* Ba17CdCr12S36 (P1): r2SCAN meta-GGA maximum local magnetic moment 2.80 μB, magnetization 0.00 T, ferromagnetic stabilization energy relative to the lowest competing magnetic order -29 meV per magnetic atom
* Sn$_2$La$_4$O (I4/mmm): r2SCAN meta-GGA maximum local magnetic moment 0.18 μB, magnetization 0.08 T, magnitude of the spin polarization at the Fermi level 46 %
* Gd2CoAl4Ge2 (I4/mmm): r2SCAN meta-GGA maximum local magnetic moment 7.11 μB, magnetization 0.00 T, magnitude of the spin polarization at the Fermi level 0.00 %, ferromagnetic stabilization energy relative to the lowest competing magnetic order -9 meV per magnetic atom
* Ca3Cu12Sn16VO48 (Fmm2): HSE06 hybrid DFT (remark: the magnetic order is undecided) maximum local magnetic moment 2.24 μB, magnetization 0.12 T, ferromagnetic stabilization energy relative to the lowest competing magnetic order -3 meV per magnetic atom
* triclinic FeVO4 (P-1): r2SCAN+U maximum local magnetic moment 3.99 μB, magnetization 0.00 T, ferromagnetic stabilization energy relative to the lowest competing magnetic order -10 meV per magnetic atom [expt.: ordered moment 4.51 μB (for Fe, the largest of three sites, along the ellipse's major axis, at 2 K, by neutron diffraction)]
* MnPb$_7$Li$_8$K$_8$F$_{48}$ (P312): PBE0 (remark: the magnetic order is undecided) maximum local magnetic moment 2.53 μB, magnetization 0.03 T
* Ca7Mn(O2)8 (P1): r2SCAN0 maximum local magnetic moment 4.34 μB, magnetization 0.00 T, ferromagnetic stabilization energy relative to the lowest competing magnetic order -3 meV per magnetic atom
* WMo$_7$P$_{16}$O$_{56}$ (P$\bar{1}$): r2SCAN+U (remark: the magnetic order is undecided) maximum local magnetic moment 1.15 μB, magnetization 0.09 T, ferromagnetic stabilization energy relative to the lowest competing magnetic order -2 meV per magnetic atom
* CoTe$_7$Se$_8$O$_{32}$ (P1): HSEsol (remark: the magnetic order is undecided) maximum local magnetic moment 3.00 μB, magnetization 0.08 T
* IrZr$_{15}$O$_{32}$ (P1): r2SCAN meta-GGA (remark: the magnetic order is undecided) maximum local magnetic moment 0.47 μB, magnetization 0.02 T, ferromagnetic stabilization energy relative to the lowest competing magnetic order 0.0 meV per magnetic atom
* InIrO4 (P21/c): r2SCAN+rVV10 maximum local magnetic moment 0.57 μB, magnetization 0.00 T, magnitude of the spin polarization at the Fermi level 0.00 %, ferromagnetic stabilization energy relative to the lowest competing magnetic order -65 meV per magnetic atom
* MgNi12Al3 (P4/mmm): r2SCAN meta-GGA maximum local magnetic moment 0.48 μB, magnetization 0.26 T, magnitude of the spin polarization at the Fermi level 60 %, ferromagnetic stabilization energy relative to the lowest competing magnetic order 18 meV per magnetic atom
* Bi$_2$In$_2$Cs$_3$ (Immm): r2SCAN+rVV10 (remark: the magnetic order is undecided) maximum local magnetic moment 0.03 μB, magnetization 0.01 T, magnitude of the spin polarization at the Fermi level 13 %
* FeCo$_{15}$Ba$_{16}$O$_{48}$ (P1): r2SCAN+U (remark: the magnetic order is undecided) maximum local magnetic moment 2.57 μB, magnetization 0.01 T, ferromagnetic stabilization energy relative to the lowest competing magnetic order -4 meV per magnetic atom
* Pt$_5$Fe$_{11}$ (P4/mmm): r2SCAN meta-GGA maximum local magnetic moment 3.17 μB, magnetization 1.93 T, magnitude of the spin polarization at the Fermi level 65 %, ferromagnetic stabilization energy relative to the lowest competing magnetic order 53 meV per magnetic atom
* Cr$_5$Se$_8$ (C2/m): optB88-vdW maximum local magnetic moment 2.67 μB, magnetization 0.00 T, magnitude of the spin polarization at the Fermi level 0.00 %, ferromagnetic stabilization energy relative to the lowest competing magnetic order -5 meV per magnetic atom
* AlRh$_5$Mn$_6$ (Cmmm): r2SCAN meta-GGA maximum local magnetic moment 3.75 μB, magnetization 0.00 T, magnitude of the spin polarization at the Fermi level 0.00 %, ferromagnetic stabilization energy relative to the lowest competing magnetic order -128 meV per magnetic atom
* WTiNiO$_6$ (P4$_2$nm): r2SCAN+U maximum local magnetic moment 1.69 μB, magnetization 0.00 T, ferromagnetic stabilization energy relative to the lowest competing magnetic order -4 meV per magnetic atom
* SnGaCo$_2$ (Fm$\bar{3}$m): r2SCAN meta-GGA maximum local magnetic moment 0.89 μB, magnetization 0.33 T, magnitude of the spin polarization at the Fermi level 19 %, ferromagnetic stabilization energy relative to the lowest competing magnetic order 57 meV per magnetic atom
* CrCoTeO$_6$ (P2$_1$2$_1$2): r2SCAN+U+rVV10 maximum local magnetic moment 2.59 μB, magnetization 0.00 T, ferromagnetic stabilization energy relative to the lowest competing magnetic order -15 meV per magnetic atom
* Mn$_4$CsCl$_9$ (I4$_1$/a): r2SCAN+U+rVV10 maximum local magnetic moment 4.44 μB, magnetization 0.00 T, ferromagnetic stabilization energy relative to the lowest competing magnetic order -7 meV per magnetic atom
* Ti$_3$MgLa$_4$O$_{12}$ (P$\bar{1}$): r2SCAN meta-GGA maximum local magnetic moment 0.55 μB, magnetization 0.09 T, magnitude of the spin polarization at the Fermi level 100 %, ferromagnetic stabilization energy relative to the lowest competing magnetic order 8 meV per magnetic atom
* Cr$_8$Sc$_7$YTe$_8$O$_{48}$ (P$\bar{1}$): r2SCAN+U maximum local magnetic moment 2.41 μB, magnetization 0.00 T, ferromagnetic stabilization energy relative to the lowest competing magnetic order -6 meV per magnetic atom
* Pt$_2$USi (Pnma): r2SCAN meta-GGA maximum local magnetic moment 2.23 μB, magnetization 0.00 T, magnitude of the spin polarization at the Fermi level 0.00 %, ferromagnetic stabilization energy relative to the lowest competing magnetic order -17 meV per magnetic atom